DFT results

## CaPdSiN (P4/nmm)
HSE results
E_f: -1.0 eV/atom

## Ba2Ga2TaNbO10 (P-1), ε_biax = +2.4% in the (001) plane, all other strains zero
DD-r²SCANH+SOC results
calculated bandgap: 5.5 eV

## CuCN (R3m)
HSE06+D3 results
remark: without LO-TO splitting
maximum zone-center phonon frequency (no LO-TO splitting): 2305 1/cm

## BaSrCa2Au4Zn4 (C2/m)
vdW-DF3-opt1 results
electronic DOS in a window of about ±0.4 eV centered on the Fermi energy: 0.567 states/eV per atom

## Ge6SSe3Te2 (Pmm2)
SOGGA results
E_f: -0.2 eV/atom

## CsHI2 (C2/c)
r²SCAN+rVV10 results
hole effective mass (harmonic mean over directions): 1.019 mₑ

## ferroelectric LiTaO3 (R3c)
PET-OMat-S (machine-learned potential) results
direction-averaged lattice contribution to the thermal conductivity at 300 K: 5.772 W/m·K
κL perpendicular to c at 300 K: 4.898 W/m·K
c-axis lattice thermal conductivity at 300 K: 7.520 W/m·K
average κL at 300 K (isotopically pure): 5.782 W/m·K
measured: thermal conductivity 4.2 W/(m K) (single crystal), thermal conductivity 4.4 W/(m K) (trigonal)

## La2NiPdMn2Ge4 (C222)
DFT-LDA results
electronic DOS in a window of about ±0.4 eV centered on the Fermi energy: 0.788 states/eV per atom
spin polarization P close to the Fermi level: -4.81 %
largest atomic spin magnetic moment: 2.911 μB

## TiBiS2 (P-6m2)
PET-OMat-S (machine-learned potential) results
elastic modulus C44: 15.22 GPa
Poisson's ratio (Hill): 0.324
polycrystalline P-wave velocity: 4.191 km s⁻¹
S-wave velocity of the polycrystalline material: 2.138 km s⁻¹
Debye temperature from elastic constants: 254.6 K

## LaFe2Ge2 (I4/mmm)
GGA-PBEsol results
electronic DOS in a window of about ±0.2 eV centered on the Fermi energy: 0.839 states/eV per atom

## ScGaAl2N4 (Pmm2), +2% biaxial strain in the (001) plane
r²SCAN results
atomic volume: 12 A^3/atom

## AsP3 (R3)
HSE results
calculated minimum direct energy gap: 2.141 eV

## In2PBi (R3m), fixed In2PSb cell
PET-MAD-S 1.6 (machine-learned potential) results
remark: without LO-TO splitting
maximum zone-center phonon frequency (no LO-TO splitting): 332 1/cm

## zinc-blende AlP (F-43m)
r²SCAN results
ε(0): 9
measured: static permittivity 9.8 (compilation)

## K2SnH6 (P-3m1)
PET-OMat-S+D3(BJ) (machine-learned potential) results
atomic volume: 14 A^3/atom

## 2H-CuAlO2 (P63/mmc), at 8 gigapascals
r²SCAN results
calculated minimum direct energy gap: 2.810 eV